DFT results

Crystal & Symmetry & System & Functional & Volume [Å³ per atom] & experimental value \\
\hline
trigonal Ba-Ca-Bi compound BaCa₂Bi₂ & P-3m1 & - & r²SCANh & 40.8 & - \\
SrCaNi2P2 & P63/mmc & - & DFT (r2SCAN) & 18.8 & - \\
orthorhombic ordered Ba₀.₅Ca₀.₅Ga₂O₄ & Imm2 & - & DFT (r2SCAN) & 13.9 & volume = 14.01 Å³/atom (293 K, diffraction) \\
orthorhombic potassium zirconium telluride K₂ZrTe₃ & Cmc2₁ & - & r²SCAN+rVV10 & 39.1 & - \\
tetragonal cesium copper iodide CsCuI₂ & I-4m2 & NM calculation & r²SCAN+rVV10 & 35.8 & - \\
tetragonal Pd-Tl compound PdTl₂ & I4/mcm & - & DFT (r2SCAN) & 22.7 & volume = 21.58 Å³/atom (diffraction) \\
trigonal calcium europium tin chloride CaEuSnCl₆ & P312 & - & r²SCAN+rVV10 & 29.2 & - \\
trigonal Zr-Pd-Pt-Sn compound Zr₃PdPt₂Sn₃ & P3m1 & - & r²SCAN+rVV10 & 21.4 & - \\
BaPd4P4 & I4/m & - & DFT (r2SCAN) & 20.2 & - \\
CsCl2F & P4/mmm & - & r²SCAN+rVV10 & 29.5 & - \\
Li2Ti8O17 & C2/m & - & r²SCAN+rVV10 & 12.7 & - \\
tetragonal titanium technetium antimonide TiTcSb & I4/mmm & - & DFT (r2SCAN) & 18.8 & - \\
orthorhombic Y-Rh-Ga compound YRh₃Ga₂ & Imma & - & r²SCAN+rVV10 & 16.6 & - \\
tetragonal Pb₂PoSe & P4/mmm & - & r²SCAN+rVV10 & 32.8 & - \\
orthorhombic thallium nickel vanadium sulfide Tl₂Ni₂VS₄ & C222 & - & DFT (PBEsol) & 19.6 & - \\
LiMnSb & R-3m & - & DFT (r2SCAN) & 22.7 & - \\
KNa(IO3)2 & R3 & - & r²SCANh & 16.9 & - \\
monoclinic ordered Sr₂Cd₀.₅Zn₀.₅P₂ & P2₁/m & - & DFT (r2SCAN) & 26.2 & - \\
cubic Laves phase Pd₂Sr & Fd-3m & - & DFT (PBEsol) & 19.6 & volume = 19.77 Å³/atom (diffraction) \\
rhombohedral yttrium scandium zirconium nitride YSc₂ZrN₄ & R3m & - & DFT (r2SCAN) & 12.3 & - \\
trigonal silver magnesium selenide Ag₂MgSe₂ & P-3m1 & - & DFT (r2SCAN) & 21.1 & - \\
CsK3AuSb & Cmcm & - & DFT (r2SCAN) & 38.4 & - \\
orthorhombic cesium metavanadate & Pbcm & - & DFT (r2SCAN) & 19.4 & volume = 19.11 Å³/atom (diffraction) \\
KNbCl6 & R3 & - & r²SCAN+rVV10 & 28.8 & - \\